DFT results

With DFT-PBEsol, we obtain for chalcopyrite ZnGeAs2 [I-42d] (+0.8% uniaxial strain along [100]) a mean atomic volume of 22 Å3/atom. In experiments on unstrained ZnGeAs2 (I-42d), the volume is 22.40 Å³/atom (diffraction).
With DFT (r2SCAN), we obtain for BaSr₂Ti₃O₉ [P3̄m1] (uniaxially strained by +1.6% along [112̄0]) a mean atomic volume of 12 Å3/atom.
Calculations on VGe₂ [Fddd] with PET-OMat-S (machine-learned potential) yield a mean atomic volume of 15 Å3/atom.
Calculations on Mn₅Rh [P4/mmm] with DFT-PBEsol yield a mean atomic volume of 12 Å3/atom.